First-principles data

[DFT-PBEsol] Ga6As3PSb2 [P1], +3% biaxial strain in the (001) plane: lattice parameter a = 7.278 Å, cell parameter along the b axis = 7.278 Å, lattice parameter c = 7.009 Å, mass density = 5.052 g/cm^3, average distance from each atom to its closest neighbor = 2.476 Å, distance from arsenic to the closest atom in its first coordination shell = 2.472 Å
[DFT-PBE] orthorhombic AgH2LiO2 [Pma2]: electron effective mass m* = 1.49 m₀
[DFT-r2SCAN] δ-Al3Ni2: electronic DOS in a window of about ±0.2 eV centered on the Fermi energy = 0.243 states/eV per atom
[PBE+rVV10L] orthorhombic Ge9Sn [Imm2] (remark: doubtful): electronic DOS in a window of about ±0.2 eV centered on the Fermi energy = 0.029 states/eV per atom
[PET-OMAD-S (machine-learned potential)] tetragonal CaO6SrZr2 [P4/mmm], at 20 GPa: cell volume per atom = 12.6 Å3/atom
[PET-MAD-S 1.6 (machine-learned potential)] orthorhombic N4Nb3Ta [Pmm2] (remark: doubtful: it relaxed to a cell whose proportions differ from the given one's by over 8%): formation enthalpy = -1.15 eV atom⁻¹
[DFT (LDA)] tetragonal CaO2 [I4/mmm]: electron effective mass m* = 1.30 m₀
[DFT (LDA)] hexagonal Mg2Ni, +1.5% (10-10) biaxial strain: electronic DOS in a window of about ±0.4 eV centered on the Fermi energy = 0.509 states/eV per atom
[PBE0@PBE] cubic OZn [F-43m], -1.5% (110) biaxial strain: calculated energy gap = 3.17 eV; vs lab value: unstrained OZn (zinc blende, F-43m): band gap = 3.27 eV
[DFT-r2SCAN] orthorhombic HfO8TiZr2 [Immm] (remark: doubtful): electron effective mass m* = 1.38 m₀
[DFT (LDA)] PtSe4Sn, sheet: calculated energy gap = 0.74 eV
[DFT-PBEsol] monoclinic AsAuO7P2 [C2]: calculated energy gap = 2.03 eV
[PET-OMat-S (machine-learned potential)] EuCo2Al9 [P6/mmm], at 5 GPa: cell volume per atom = 16.5 Å3/atom; vs lab value: EuCo2Al9 (P6/mmm) at ambient pressure: volume = 17.40 Å³/atom (293 K, diffraction)
[B3LYP] trigonal Si2Sn [P3m1]: calculated energy gap = 1.02 eV
[Tersoff (force field)] orthorhombic O2Si [Pccn], -0.8% (100) biaxial strain: cell volume per atom = 14.6 Å3/atom; vs lab value: unstrained O2Si (P3221): volume = 12.55 Å³/atom (diffraction)
[r2SCAN+D3(BJ)] tetragonal O6Sc2SiZn [I4/m] (remark: doubtful): harmonic mean of the directional hole effective masses = 1.305 m₀